## clathrate-I Ge₁₉Sb₄I₄
DFT-HSE06 results
computed VBM–CBM gap: 1.7 eV
experiment: Ge19Sb4I4 (phase not stated): band gap = 1.16 eV (298 K)

## tetragonal Ti₂TaAu (P4/mmm)
DFT-r2SCAN results
ΔH_f: -0.3 eV/atom

## tetragonal Cs₂CaSiTe₄ (I4̄2m)
DFT-r2SCAN results
r2SCAN high-frequency relative permittivity: 5.05

## chalcopyrite ZnSiP₂ (I4̄2d)
DFT-r2SCAN results
theoretical density: 3.41 g/cc
energy above the convex hull of competing phases: -156 meV atom⁻¹
cohesive energy per atom: 3.63 eV/atom
experiment: density = 3.39 g/cm³ (X-ray)

## Nb7Mo2Pd (R-3m), wavelength: 633, thickness: 10
DFT-r2SCAN results
b* (yellowness/blueness): 4
chroma √(a*² + b*²): 5
solar absorption efficiency of a flat surface: 29 %
T_vis (daylight, 10 nm thick film): 18 %
spectral bandwidth of optical hyperbolicity: 0.00 eV
polarization-dependent reflectance difference (633 nm): 0 points

## rhombohedral Sr₃SnS₄ (R3m)
r2SCAN with spin-orbit coupling results
α_R (CBM, r2SCAN): 1.44 eV Å
fraction of the CBM spin texture along a single axis (r2SCAN): 50 %
overall proportion of CBM spin polarization along one axis from r2SCAN: 50 %
valley splitting at the valence band maximum (r2SCAN): 0.000 meV

## trigonal YAgTe₂ (P3m1)
r2SCAN+rVV10 results
remark: without LO-TO splitting
maximum zone-center phonon frequency (no LO-TO splitting): 177 cm⁻¹

## TlInPo (P3m1)
r2SCAN+rVV10 results
ΔH_f: -0.2 eV/atom

## rhombohedral Li₂PdAu₂ (R3̄m)
DFT-r2SCAN results
net spin moment: 0.0 μB/atom

## Al4CO4 (I-4)
DFT-r2SCAN results
V/N: 12 Å3/atom
experiment: Al4CO4 (Cmc21): volume = 12.46 Å³/atom (diffraction)

## orthorhombic ScSeCl (Pmmn)
derived from perturbation theory for the dielectric response (r2SCAN) results
partial birefringence n_γ − n_β: 0.211

## orthorhombic RbLu₂O₂F₃ (Cmmm)
DFT-r2SCAN results
theoretical density: 6.75 g/cc
energy above the convex hull of competing phases: 75 meV atom⁻¹
cohesive energy per atom: 5.98 eV/atom